crystal	symmetry	case	experiment	theory	remark	result
orthorhombic W4IrPt3	Fmm2	-	-	GGA-PBEsol	-	volume 14.9 Å³/atom
C15 NbCo2	Fd-3m	uniaxially strained by -3% along [001]	-	GGA-PBEsol	-	energy relative to the unstrained cell 10.32 meV/atom; uniaxial stress, positive in tension -8.984 GPa
Fe3Al2Ga	P-3m1	-	-	GGA-PBEsol	-	density of states within about 0.2 eV of the Fermi level 1.094 states/eV per atom; spin polarisation near the Fermi level -72.04 %; largest spin moment on one atom 0.784 μB; magnetocrystalline anisotropy (positive for an easy axis) 0.008 meV/atom; magnetocrystalline anisotropy per volume (positive for an easy axis) 0.112 MJ/m³; orbital moment of the most magnetic element 0.042 μB
cubic BaZrIrAl	F-43m	-	-	rSCAN	-	formation energy 0.05 eV/atom
monoclinic Cs2KInF4	Cm	-	-	r²SCAN	-	volume 24.9 Å³/atom
pyrophyllite dehydroxylate (Al2Si4O11)	-	-	-	rev-vdW-DF2	-	hole mass (harmonic mean over directions) 4.040 m_e
Cu8SiGe3S12	P1	-	-	r²SCAN	-	volume 19.0 Å³/atom
cubic Sn3PbTe4	Pm-3m	6 GPa	-	DFT-LDA	-	volume 27.8 Å³/atom
27R-silicon carbide	-	-	volume 10.34 Å³/atom (27-layer polytype, diffraction)	CHGNet 0.3.0 (machine-learned potential)	-	volume 10.5 Å³/atom
rhombohedral Sc4CoAu2Ga	R-3m	-	-	OFR2	-	density of states within about 0.2 eV of the Fermi level 0.644 states/eV per atom
orthorhombic Ta2Au	Fmmm	-	-	HSE	-	calculated band gap 0.00 eV
C5H12Cl2N4OZn	P-1	-	-	optB88-vdW+U	-	calculated smallest direct gap 4.409 eV
monoclinic ScCr5	C2/m	using the ScMo5 cell parameters	-	DFT-LDA	doubtful	net magnetic moment 0.20 μB/atom
rhombohedral MnNi2Zn	R-3m	-	-	r²SCAN	not the ground state	formation energy -0.23 eV/atom
PdAlF6	C2/m	-	-	r2SCAN+rVV10	-	volume 11.6 Å³/atom
trigonal SnVS2Se2	P-3m1	-	-	DFT-LDA	-	calculated band gap 0.00 eV